Simulation summary

We ran DFT-PBEsol on the iron platinum boride FePt3B4 (Pm) and found that its net moment is 0.09 μB per atom. When the scandium gallium aluminum sulfide ScGaAl2S6 (R3) is calculated with PET-MAD-S 1.6 (machine-learned potential) (remark: without LO-TO splitting), the top optical phonon is 377 cm⁻¹. We ran DFT (LDA) on ZnCl2 (zinc chloride) (R-3m) and found that its volume is 19.8 Å³ per atom. In experiments on ZnCl2 (P21/c), the volume is 25.33 Å³/atom (diffraction). When ScTaO4 (P-4m2) (at 8 GPa) is calculated with DFT (LDA), the volume is 9.8 Å³ per atom. When the Fe-Co-Ni compound Fe4CoNi3 (P4mm) (under biaxial strain of -1.2% in the (100) plane) is calculated with DFT-PBEsol, the volume is 10.6 Å³ per atom. When the Co-Cu compound CoCu (C2/m) (uniaxial strain ∥ [100]: +1.6%) is calculated with MEAM (force field), the volume is 11.7 Å³ per atom. When CuO (cupric oxide) (P4_2/mmc) (under biaxial strain of +1.6% in the (001) plane) is calculated with DFT-PBE, the density of states within about 0.2 eV of the Fermi level is 0.549 states/eV per atom, the mean Fermi velocity is 3.026 10⁵ m/s, the energy relative to the unstrained cell is 2.286 meV/atom and the mean in-plane stress, positive in tension is 2.861 GPa. When tetragonal zirconia (uniaxial strain ∥ [110]: +1%) is calculated with PET-OMat-S (machine-learned potential), the energy relative to the unstrained cell is 1.355 meV/atom and the uniaxial stress, positive in tension is 3.787 GPa. When GaBNP (P-6m2) (under biaxial strain of -2.4% in the (0001) plane) is calculated with PBE+D3(BJ), the energy relative to the unstrained cell is 33.30 meV/atom and the mean in-plane stress, positive in tension is -15.74 GPa. We ran GFN1-xTB (tight binding) on wurtzite GaN (P63mc) and found that its bulk modulus is 98 GPa. Experimentally, it has a bulk modulus of 210 GPa (isotropic average of measured elastic constants). When Cs4HgCdTe2 (R-3m) is calculated with PET-OMAD-S (machine-learned potential), the shear modulus (Hill average) is 7.97 GPa, the Young's modulus (Hill average) is 19.96 GPa, the elastic constant C11 is 26.90 GPa, the elastic constant C12 is 8.00 GPa, the elastic constant C13 is 5.43 GPa and the elastic constant C33 is 29.57 GPa. When the cadmium mercury telluride CdHgTe2 (P-4m2) is calculated with DFT-PBEsol (remark: doubtful), the shear modulus (Hill average) is 12.47 GPa, the Young's modulus (Hill average) is 34.02 GPa, the elastic constant C11 is 62.30 GPa, the elastic constant C12 is 26.37 GPa, the elastic constant C13 is 36.70 GPa and the elastic constant C33 is 51.36 GPa.